First-principles data

DFT-PBEsol gives the (0 1 0) surface of FeB-type SiTi [#62] (5.4 Å film) a WF of 4.16 eV.

DFT-PBEsol predicts that the (0 0 1) surface of MnP-type PtSi (5.9 Å film) has a WF of 4.74 eV. Measurements on PtSi (Pnma) find a work function of 5.4 eV (300 K).

DFT (LDA) gives the (1 1 0) surface of tetragonal AlNiRuTi [#99] (8.6 Å film) a WF of 4.76 eV.

vdW-DF predicts that the (110) surface of rock-salt TiN [Fm-3m] (8.9 Å film) has a WF of 2.93 eV. When TiN (Fm-3m) is measured, the work function is 3.9 eV (device electrode).

DFT-PBE gives the (0 0 1) surface of orthorhombic LaMnSi₂ [#63] (6.0 Å film) a WF of 3.52 eV.

rVV10 gives the (1 0 0) surface of orthorhombic B₂Ru [#59] (7.1 Å film) a WF of 5.08 eV.

DFT-PBEsol predicts that the (1 0 0) surface of ThCr2Si2-type As₂BaNi₂ (4.1 Å film) has a WF of 4.48 eV.

DFT-PBE gives the (001) surface of CuAl4 [I4/m] (5.9 Å film) a WF of 4.46 eV.

DFT-r2SCAN predicts that the (101) surface of SrCo2As2 [I4/mmm] (3.7 Å film) (remark: doubtful) has a WF of 4.39 eV.

DFT-r2SCAN gives a sheet of TaSe2 [P63/mmc] (1 layer) a WF of 5.50 eV. In experiments on TaSe2 (P63/mmc), the work function is 5.5 eV (film, 4 layers, in-situ ultraviolet photoemission).

DFT-PBE predicts that the (0001) surface of hcp Mg (5.2 Å film) has a WF of 3.79 eV. In experiments on it, the work function is 3.84 eV (hcp, (0001) face).

DFT-r2SCAN gives the (111) surface of L12 PtAu3 [Pm-3m] (4.7 Å film) a WF of 5.53 eV.

DFT-PBEsol gives the (112̄0) surface of rhombohedral CN₃Ti₄ [#166] (7.5 Å film) a WF of 3.39 eV.

DFT-r2SCAN predicts that a (100) film of LaScTe (about 9 Å thick (on the ordered crystal's own axes), with Ta for the outermost Sc) has a WF of 2.94 eV.

WC predicts that the (1 1 0) surface of tetragonal CNNbTi [#123] (8.8 Å film) has a WF of 3.34 eV.

PBE+D3 predicts that a nanosheet of monoclinic Bi₄GeSnTe₈ [#8] (2 layers) (remark: doubtful) has a WF of 5.10 eV.